WC predicts that rhombohedral Zn₃InGaO₆ [R3m] (at 6 GPa) has an average volume per atom of 12 Å3/atom. r2SCAN meta-GGA predicts that a sheet of WMoS4 (+1% biaxial strain in its plane) has a conduction band minimum below the vacuum level of 4.4 eV. DFT (PBE) gives Pb2CoSe2Te [P3m1] an average DOS within approximately ±0.2 eV of the Fermi level of 0.367 states/eV per atom. r2SCAN meta-GGA gives orthorhombic LaMnGe₂O₇ [Cmme] a largest atomic spin magnetic moment of 3.740 μ_B. LAK gives cubic Nb₆AlSb [Pm3̄] a calculated energy band gap of 0.0 eV. PBE+D3(BJ) predicts that YTaBr7Cl [P1] (-1.2% biaxial strain in the (100) plane) (remark: doubtful) has an average electron effective mass of 1.92 m_e. DFT (PBEsol) predicts that MgCdZn2O4 [P3m1] (P3m1 order with 20% unlike pairs) has a ρ_calc of 5.344 g cm⁻³, a mean NN distance of 1.991 Å, an a-axis lattice constant of 3.312 Å and a c lattice constant of 21.69 Å. r2SCAN meta-GGA gives hexagonal Co₅Ni₂SiGe₃ [P6̄m2] (at 6 GPa) an average DOS within approximately ±0.4 eV of the Fermi level of 0.632 states/eV per atom, a spin polarization near the Fermi level of -28.04 % and a largest atomic spin magnetic moment of 1.192 μ_B. revTPSS gives cubic Fe₂AuGa [Fm3̄m] a calculated energy band gap of 0.0 eV. DFT (PBE) gives cubic cesium sodium yttrium chloride [Fm3̄m] an average volume per atom of 32 Å3/atom. As measured, it has a volume of 30.97 Å³/atom (diffraction). PBE+D3(BJ) gives MoReS3Te [P3m1] an E_f of -0.5 eV atom⁻¹. DFT-LDA predicts that a sheet of In₃Al₂GaSe₆ (+2.25% uniaxial strain along a shortest lattice vector, other dimensions held) has a calculated energy band gap of 1.3 eV.